DFT results

Crystal, System, Functional, E_vac − E_F [eV], observed
2H-tantalum disulfide, "atomically thin sheet, 1 layer", LDA, 6.17, TaS2 (P63/mmc): work function = 5.6 eV